First-principles data

As measured, TiO2 (P42/mnm) has a refractive index of 2.58 (rutile, single crystal, at 633 nm) and a size of the birefringence of 0.29 (rutile, at 589 nm, uniaxial positive). At the PBE0 level, rutile (TiO$_2$) (remark: of the electrons alone, at long wavelengths) shows an optical index n of 2.44 and a birefringence magnitude of 0.214.
As measured, AgI (P63mc) has a formation enthalpy of -14.9 kcal/mol (hexagonal). According to r²SCAN0, beta-AgI [P63mc] has an E$_f$ of -0.46 eV atom⁻¹.
Experiment gives In2Te3 (α, F-43m) a band gap of 1.2 eV (0 K). According to hybrid DFT (HSE06), orthorhombic In$_2$Te$_3$ [Imm2, orthorhombic] has a calculated bandgap of 0.94 eV.
In the lab, YB6 (Pm-3m) shows a Debye temperature of 706 K (CaB6-type cubic, single crystal, calorimetric, low-temperature specific heat). At the r²SCANh level, YB6 [Pm-3m] shows a Debye characteristic temperature of 738 K.
As measured, SrO (Fm-3m) has an electronic permittivity of 3.46. At the revPBE level, rock-salt SrO [Fm-3m] shows an optical permittivity ε$_{opt}$ of 3.75.
As measured, RbAg2SbS4 (P3221) has a volume of 26.49 Å³/atom (diffraction). According to r²SCAN+D4, trigonal RbAg$_2$SbS$_4$ [P3$_2$21, trigonal] has an atomic volume of 26.4 Å3/atom.
At the rev-vdW-DF2 level, orthorhombic CuFe$_2$S$_3$ shows a C33 of 97.0 GPa, a C44 of 24.4 GPa and a C66 of 15.8 GPa.
According to HSE06 with spin-orbit coupling, orthorhombic Ca$_2$Ge [Pnma, orthorhombic] (on the r2SCAN structure) has a calculated minimum direct energy gap of 0.73 eV.
According to RPBE, L12 PdCu$_3$ [Pm$\bar{3}$m, cubic] has an E$_f$ of -0.10 eV atom⁻¹.
At the r²SCAN0 level, monoclinic CoPS$_3$ [C2/m, monoclinic] (remark: in its own antiferromagnetic order) shows a net magnetic moment μ of 0.00 Bohr magnetons per atom.
As measured, NaAsS2 (P21/c) has a band gap of 2.23 eV. According to r²SCANh, monoclinic NaAsS$_2$ [P2$_1$/c, monoclinic] has a calculated minimum direct energy gap of 2.06 eV.
As measured, NH6AsO4 (I-42d) has a = 7.694, c = 7.72 Å (tetragonal, paraelectric, 298 K). At the r²SCANh level, NH6AsO4 [I-42d] shows a lattice parameter along the a axis of 7.564 Å and a lattice parameter c of 7.804 Å.
According to r²SCANh, Li3NiCoMnO6 [C2] has a μ$_{spin}$(Ni) of 1.66 μ_B and a μ$_{spin}$(Mn) of 2.60 μ_B.
At the r²SCAN0 level, spinel Co$_3$O$_4$ shows a C33 of 305 GPa, a C44 of 126 GPa and a C66 of 126 GPa.
As measured, ErVO4 (I41/amd) has a volume of 13.17 Å³/atom (diffraction). At the DFT (PBE) level, zircon ErVO$_4$ shows an atomic volume of 13.3 Å3/atom.
At the hybrid DFT (HSE06) level, LiFePO4 [Pnma] (on the r2SCAN+D4 structure) (remark: on the structure from r²SCAN+D4) shows an optical permittivity ε$_{opt}$ of 2.94.
At the hybrid DFT (HSE06) level, chalcopyrite AgAlTe$_2$ shows an E$_f$ of -0.50 eV atom⁻¹.
Experimentally, InBr (Cmcm) has a formation enthalpy of -175.3 kJ/mol (298.15 K). According to revPBE+D3, orthorhombic InBr [Cmcm, orthorhombic] has an E$_f$ of -0.67 eV atom⁻¹.
At the G₀W₀@r²SCAN level, marcasite-type OsP$_2$ [Pnnm, orthorhombic] (on the r2SCAN structure) shows a calculated minimum direct energy gap of 1.23 eV.
In experiments on ZrSiO4 (I41/amd), the bulk modulus is 227 GPa (zircon, tetragonal, single crystal, high-pressure single-crystal XRD). At the PBE0 level, zircon (ZrSiO$_4$) shows a bulk modulus of 229 GPa.
In the lab, BaY2CuO5 (Pnma) shows a formation enthalpy of -2660 kJ/mol (orthorhombic Pnma, 298 K, dissolution calorimetry). According to HSE06+D3, orthorhombic BaY$_2$CuO$_5$ [Pnma, orthorhombic] has an E$_f$ of -2.95 eV atom⁻¹.
Measurements on Co3S4 (Fd-3m) find a = 9.416 Å (spinel). At the r²SCAN0 level, cubic Co$_3$S$_4$ [Fd$\bar{3}$m, cubic] shows a lattice parameter along the a axis of 9.569 Å.
Measurements on ScRu (Pm-3m) find a formation enthalpy of -89 kJ/mol (powder, direct synthesis calorimetry). According to RPBE, B2 ScRu [Pm-3m] has an E$_f$ of -0.49 eV atom⁻¹.
At the HSEsol level, monoclinic Ca$_4$PrO(BO$_3$)$_3$ [Cm, monoclinic] (remark: 4f levels left out) shows a calculated bandgap of 6.02 eV.